DFT results

crystal & symmetry & system & functional & remark & result & lab value \\
\hline
tetragonal Zn$_4$O$_3$S & #121 & -1.6% uniaxial strain along [110] & optB88-vdW & - & m$_h$* (harmonic average over directions) 0.452 m₀ & - \\
hexagonal La$_3$FeGaS$_7$ & #173 & spins alternating (0001) planes & PBEsol & - & volume 21.5 Å³ per atom & La3FeGaS7 (P63): volume = 22.52 Å³/atom (173 K, diffraction) \\
chalcopyrite CuBSe2 & I-42d & - & r²SCAN & - & calculated minimum direct band gap 1.719 eV & - \\
RbBr3 & R-3m & - & MACE-MPA-0 (machine-learned potential) & - & elastic stiffness constant C$_{11}$ 9.28 GPa; elastic stiffness constant C$_{12}$ 7.43 GPa; elastic stiffness constant C$_{13}$ 7.89 GPa; elastic stiffness constant C$_{33}$ 14.68 GPa; elastic stiffness constant C$_{44}$ -0.77 GPa & - \\
tetragonal BaTiO$_3$ & - & - & PBEsol+U & doubtful: it includes the strain energy of another functional's geometry & energy per atom referenced to the Amm2 structure -3.19 meV per atom & - \\
orthorhombic Nb$_2$Ru$_3$IrCo$_2$ & #25 & - & PBEsol & - & density of electronic states g(E) within roughly 0.2 eV on either side of the Fermi level 0.972 states/eV per atom & - \\
orthorhombic K$_2$CdPb & #63 & - & CAM-B3LYP & doubtful & calculated minimum direct band gap 2.270 eV & - \\
monoclinic Ca$_2$ZrSnPN$_3$ & #6 & - & MS-PBEl & - & density of electronic states g(E) within roughly 0.2 eV on either side of the Fermi level 0.034 states/eV per atom & - \\
rhombohedral SnGe$_3$Si$_6$ & #160 & - & r²SCAN & - & unit-cell edge length a 3.974 Å; lattice parameter c 48.78 Å; ρ$_{calc}$ 3.772 g/cc; mean NN distance 2.398 Å & - \\
triclinic C$_{10}$H$_7$Bi$_3$ & #2 & on the lattice of C10H7Sb3 & HSE06+D3 & - & mean NN distance 1.368 Å; mean first-shell distance at the Bi site 1.970 Å & - \\
rhombohedral IrCo$_2$NiAl$_4$ & #166 & - & HSE06 & - & volume 12.4 Å³ per atom & - \\
cubic Hf$_2$SiGe & #225 & at 12 GPa & SCAN & - & density of electronic states g(E) within roughly 0.2 eV on either side of the Fermi level 1.032 states/eV per atom; ⟨v$_F$⟩ 3.961 10⁵ m/s & - \\